Q: What does HSE06 give for neutral P_{In} in ordered In0.25Ga0.75P (P-4m2) (32 atoms per supercell)?
A: The calculated largest gap near E_F is 0.672 eV and the calculated HOMO-LUMO energy gap ΔE_HL is 0.633 eV.

Q: What does r²SCAN give for a (0001) slab of Pt8Ag (P-31m) (13.6 Å thick)?
A: The E_surf is 1.58 J/m^2.

Task: estimate the HISS result for neutral V_{As} in Cs2Sr2AsBi (P4mm) (24 atoms per supercell).
Answer: calculated largest gap near E_F 0.815 eV, total magnetic moment per cell 1 μB and largest single-site spin moment (m_max) 0.052 μB

Task: estimate the r²SCAN result for neutral Hf_{Ga} (next to 8 Ga and 4 Zr) in ordered Hf0.5Zr0.5Ga3 (P4/mmm) (32-atom host supercell, chemical potentials taken from the elemental phases).
Answer: formation energy -0.05 eV

Q: What does SevenNet-l3i5 (machine-learned potential) give for V3Ru4Ni (I4/mmm)?
A: The elastic stiffness c44 is 70.23 GPa, the VRH Poisson's ratio is 0.379, the longitudinal sound speed in the polycrystalline material is 5.824 km s⁻¹, the transverse sound velocity v_t of the polycrystalline aggregate is 2.570 km s⁻¹ and the elastic-constant Debye temperature T_D is 364.0 K.

Q: What does HSE06 give for the (010) surface of LaRu2B2 (Fddd) (4.5 Å film) (remark: doubtful: it includes the strain energy of another functional's geometry)?
A: The E_surf is 1.92 J/m^2.

Task: estimate the HSE06 result for the (110) surface of Ti5In4 (I4/mmm) (21.4 Å film) (remark: doubtful: it includes the strain energy of another functional's geometry).
Answer: E_surf 1.74 J/m^2

Q: What does HSE06 give for a (010) slab of Sr2ZnGa2 (C2/m) (7.1 Å thick)?
A: The work function is 3.31 eV.

Q: What does r²SCAN give for a (110) slab of CsSnS3 (P-1) (7.2 Å thick)?
A: The conduction band minimum below the vacuum level is 2.87 eV.

Task: estimate the HSE06 result for neutral Sc_{Al} in ScGaAlN3 (Cmc2_1) (24 atoms per supercell).
Answer: calculated largest gap near E_F 4.412 eV and calculated HOMO-LUMO energy gap ΔE_HL 4.412 eV

Q: What does r²SCAN give for a (100) slab of mercuric selenide (HgSe) (Pmmn) (8.7 Å thick)?
A: The conduction band minimum below the vacuum level is 4.72 eV.

Q: What does LDA give for a (010) slab of marcasite-type cobalt diselenide (17.2 Å thick)?
A: The calculated band-gap energy is 0.00 eV.
Experiment gives bulk CoSe2 (Pa-3) a band gap of 0 eV (a metal, no gap).

Q: What does r²SCAN give for Y3Sc4InN8 (Cm)?
A: The unit cell dimension a is 21.63 angstrom, the lattice parameter b is 3.310 angstrom and the cell length c is 5.736 angstrom.

Q: What does PBEsol give for neutral V_{Pd} in Y5Rh2Pd (Fmmm) (32 atoms per supercell) (remark: doubtful: it relaxed to a cell whose proportions differ from the given one's by over 8%)?
A: The density of states within about 0.4 eV of the Fermi energy is 0.900 states/eV per atom.

Task: estimate the r²SCAN result for Mo_{Mn} in TiMnCoSn (F-43m) (substituted fraction x = 1/8).
Answer: unit cell dimension a 6.055 angstrom and ΔV_atom/V_atom 1.601 %

Q: What does HSE06 give for neutral Vac_{O} (site 2 of 4) in Al2V2O7 (C2/c) (44 atoms per supercell)?
A: The calculated largest gap near E_F is 1.375 eV, the calculated HOMO-LUMO energy gap ΔE_HL is 1.375 eV, the total magnetic moment per cell is 10 μB and the largest single-site spin moment (m_max) is 1.421 μB.

Q: What does HSE06 give for Ni2Cu2Al3 (R3m) (remark: doubtful: it includes the strain energy of another functional's geometry)?
A: The E_f is -0.10 eV/atom.

Task: estimate the LDA result for the (11-20) surface of Ga3Al2P3Sb2 (R3m) (4.0 Å film).
Answer: conduction band minimum below the vacuum level 3.84 eV

Q: What does optB88-vdW give for RhCo3 (P6_3/mmc)?
A: The density of states within about 0.4 eV of the Fermi energy is 1.290 states/eV per atom, the spin polarisation in the vicinity of the Fermi level is -6.10 % and the largest single-site spin moment (m_max) is 1.581 μB.

Task: estimate the r2SCAN50 result for PbHf2ZrO7 (P2_1/m).
Answer: calculated band-gap energy 7.00 eV

Q: What does r²SCAN give for neutral V_{Pd} (next to 5 Hf, 3 Pd and 4 Si) in HfPdSi (P2_1/m) (36-atom host supercell, chemical potentials taken from the elemental phases)?
A: The formation energy is 2.57 eV.

Q: What does r²SCAN give for a (010) slab of Cs2PdAuO4 (Amm2) (5.2 Å thick)?
A: The density of states within about 0.2 eV of the Fermi energy is 0.723 states/eV per atom.

Q: What does r2SCAN+SOC give for a (110) slab of ZrPtZn2 (F-43m) (6.7 Å thick)?
A: The work function is 4.10 eV.

Q: What does SG4 give for Br substituting for Te (site 5 of 10) in Ta4WTe10 (Cm) (1 in 30)?
A: The density of states within about 0.4 eV of the Fermi energy is 0.598 states/eV per atom.